First-principles data

Task: estimate the r2SCAN+D3(BJ) result for P8Se3S (Cm).
Answer: mean electron effective mass 0.23 m_e

Q: What does r²SCAN give for AlIn3Sb2Bi2 (Fmm2)?
A: The mean distance from Al to its 4 nearest neighbours is 2.728 Å.

Q: What does PBEsol give for ZrCaSb2 (R3m)?
A: The bulk modulus is 59 GPa.

Q: What does r²SCAN give for ZnRhMg (Amm2) (+1% (100) biaxial strain) (remark: without LO-TO splitting)?
A: The highest zone-center phonon frequency is 332 cm-1.

Task: estimate the r²SCAN result for TlSrNaCl6 (P312).
Answer: volume 29.2 Å³/atom

Q: What does HSE06 give for HgCd3BeTe5 (P1)?
A: The calculated band gap is 1.57 eV.

Task: estimate the HSE06 result for Sn2Co (Fm-3m) (-1% (001) biaxial strain).
Answer: density of states within about 0.2 eV of the Fermi level 0.394 states/eV per atom, mean Fermi velocity 8.129 10⁵ m/s, energy relative to the unstrained cell 2.204 meV/atom and mean in-plane stress, positive in tension -1.955 GPa

Task: estimate the MS1 result for BaVSbO6 (P312).
Answer: formation energy -2.32 eV/atom

Q: What does PBEsol+DMFT give for TiHfP (P4/nmm)?
A: The largest lasting moment of a d shell in the paramagnet is 0.180 μB, the largest instantaneous moment of a d shell is 1.637 μB and the mass enhancement of the quasiparticles is 1.162.

Q: What does BLYP give for Mg4S3O5 (R3)?
A: The volume is 13.4 Å³/atom.

Task: estimate the HSE06 result for Al3InP3As (Pm) (at the lattice parameters of GaAl3P3As).
Answer: mean distance to the nearest neighbour 2.356 Å and mean distance from the In site to its 4 nearest neighbours 2.501 Å

Task: estimate the LDA result for CaO (under uniaxial strain of +3% in the [110] direction).
Answer: energy relative to the unstrained cell 7.166 meV/atom and uniaxial stress, positive in tension 5.952 GPa

Q: What does PET-OMat-S (machine-learned potential) give for InGa3PSb3 (Pmm2)?
A: The volume is 29.1 Å³/atom.

In experiments on PbSrO3 (Pnma), the band gap is 1.76 eV (optical).
Task: estimate the DSH result for PbSrO3 (C2/m).
Answer: calculated band gap 3.19 eV

Q: What does HSE06 give for ZrBaN2O8 (P-3m1) (remark: without LO-TO splitting)?
A: The highest zone-center phonon frequency is 1141 cm-1.

Q: What does rVV10 give for ZrReS2Te2 (P3m1)?
A: The volume is 24.5 Å³/atom.

Task: estimate the PET-MAD-S 1.6+D3(BJ) (machine-learned potential) result for KCsLiVTe4 (I-4).
Answer: formation energy -0.84 eV/atom

Q: What does MACE-MPA-0 (machine-learned potential) give for Al4NiRhRu2 (Pmm2)?
A: The lowest optical phonon at the zone centre (negative if imaginary) is 116.3 cm⁻¹.

Task: estimate the rMS-RPBEl result for NS2O (P-1) (under 2 GPa pressure).
Answer: calculated band gap 1.88 eV

Task: estimate the r²SCAN result for LiInO2 (R3m) (remark: doubtful).
Answer: hole mass (harmonic mean over directions) 1.152 m_e

Task: estimate the PBEsol result for LaPtTe (P-6m2).
Answer: volume 24.5 Å³/atom

Q: What does r2SCAN+D3(BJ)-ATM give for Y2C (P-3m1)?
A: The resistivity times mean free path, ρλ (in the basal plane) is 15.77 10⁻¹⁶ Ω m² and the resistivity times mean free path, ρλ (along c) is 34.83 10⁻¹⁶ Ω m².

Measurements on unstrained CrBaF6 (R-3m) find a = 7.328, c = 7.137 Å.
Task: estimate the r²SCAN result for CrBaF6 (R-3m) (-1% (0001) biaxial strain).
Answer: lattice constant a 7.281 Å, lattice constant c 7.140 Å, density 4.610 g/cm³, mean distance to the nearest neighbour 1.938 Å, shortest distance from Cr to its first shell of neighbours 1.823 Å and longest distance from Cr to its first shell of neighbours 1.823 Å

Task: estimate the rVV10 result for Mo2NbSe2Te4 (P3m1) (-4.5% (0001) biaxial strain).
Answer: volume 24.2 Å³/atom

Task: estimate the SCAN+rVV10 result for La2Zn2GeSn (P-6m2).
Answer: volume 24.2 Å³/atom

Task: estimate the HSE06 result for IrC (P63/mmc).
Answer: volume 9.9 Å³/atom

Task: estimate the PBEsol+U result for ZnLiSbO4 (I-4).
Answer: elastic constant C33 100.8 GPa, elastic constant C44 35.67 GPa and Poisson's ratio (Hill average) 0.350

Task: estimate the SevenNet-l3i5 (machine-learned potential) result for PbNaCsF6 (P312) (remark: without LO-TO splitting).
Answer: highest zone-center phonon frequency 441 cm-1

Q: What does PET-OMat-S (machine-learned potential) give for CsLuS2 (P63/mmc)?
A: The lowest optical phonon at the zone centre (negative if imaginary) is 32.10 cm⁻¹.

Q: What does WC give for MgCsH3 (R-3m)?
A: The calculated band gap is 2.51 eV.

Task: estimate the HSE12 result for PdRh (P-6m2) (remark: doubtful: a missing or small moment may come from starting with too little spin, or none).
Answer: volume 14.3 Å³/atom

Q: What does PBEsol give for Ir2ZnS4 (Fd-3m) (remark: doubtful)?
A: The mean electronic relative permittivity is 12.54, the mean lattice thermal conductivity at 300 K is 31.02 W/(m K), the mean lattice thermal conductivity at 300 K with a single isotope of each element is 32.14 W/(m K) and the long-wavelength refractive index (mean over directions) is 3.541.